compound; space group; system; functional; result; observed
Ba3CoCu2La6; P-31c; -; vdW-DF3-opt1; DOS within ~0.4 eV of E_F 1.581 states/eV per atom; -
In3Sc3Se8Sn; R-3m; P = 4 GPa; SG4; DOS within ~0.4 eV of E_F 0.255 states/eV per atom; -
Fe2PdPtTe8; C2/m; -; GAM; "DOS within ~0.4 eV of E_F 0.729 states/eV per atom; spin polarization ratio near the Fermi energy -40.97 %; maximum site-projected spin moment 1.507 μ_B"; -
MgRh4TiZn2; P4/mmm; P4/mmm site ordering, fraction of unlike pairs = 33%; N12; DOS within ~0.4 eV of E_F 0.386 states/eV per atom; -
HfSe2SnTe2; Pm; -2% (001) biaxial strain; DFT-LDA; DOS within ~0.4 eV of E_F 0.314 states/eV per atom; -
PtNi; R-3m; spins ferromagnetic; BEEF-vdW; "DOS within ~0.4 eV of E_F 1.338 states/eV per atom; spin polarization ratio near the Fermi energy -52.48 %; maximum site-projected spin moment 0.754 μ_B"; Ni0.5Pt0.5 (alloy, Fm-3m): ordered moment = 0.28 μB (for Ni, magnetic diffuse neutron scattering)
Cd7S2Se2Te3; C2/m; -; DFT (PBEsol); DOS within ~0.4 eV of E_F 0.240 states/eV per atom; -
Cr8N; P4_2/mnm; -; DFT (r2SCAN); "DOS within ~0.4 eV of E_F 0.876 states/eV per atom; isotropic shear modulus μ (Hill approximation) 127.0 GPa; E_VRH 330.9 GPa; C11 433.8 GPa; C12 235.8 GPa; C13 169.5 GPa"; -
Co6Fe5Ga; Cmmm; -; HSEsol; "DOS within ~0.4 eV of E_F 0.145 states/eV per atom; spin polarization ratio near the Fermi energy 69.44 %; maximum site-projected spin moment 3.240 μ_B"; -
C10Br22; P-1; -1.6% biaxial strain in the (100) plane; PBEsol+D3; DOS within ~0.4 eV of E_F 0.162 states/eV per atom; -
Nb6Cr5Ni; Immm; -3.6% uniaxial strain along [001]; WC; DOS within ~0.4 eV of E_F 0.950 states/eV per atom; -
Hf2O8TiV; C222; -; WC; "DOS within ~0.4 eV of E_F 0.279 states/eV per atom; spin polarization ratio near the Fermi energy 94.42 %; maximum site-projected spin moment 0.919 μ_B"; -